DFT results

Q: What does r²SCAN+U, scaled to measurement give for LiMg₃NbO₆ in C2, monoclinic (ion: Mn4+)?
A: The Mn⁴⁺ ²E line position calculated with r²SCAN+U is 1.84 eV.

Q: What does r²SCAN+D4 give for the (101̄2) Y₂Ge₃Cl₁₂ surface in P3̄, trigonal?
A: The surface energy σ is 0.2 J m⁻².

In experiments on TbAl2Si2 (P-3m1), the volume is 20.00 Å³/atom (diffraction).
Task: estimate the r²SCAN result for TbAl₂Si₂ in P3̄m1, trigonal.
Answer: atomic volume 20 Å^3/atom

Experimentally, La2S3 (Pnma) has a volume of 25.78 Å³/atom (diffraction).
Task: estimate the r²SCAN result for α-lanthanum(III) sulfide.
Answer: atomic volume 25 Å^3/atom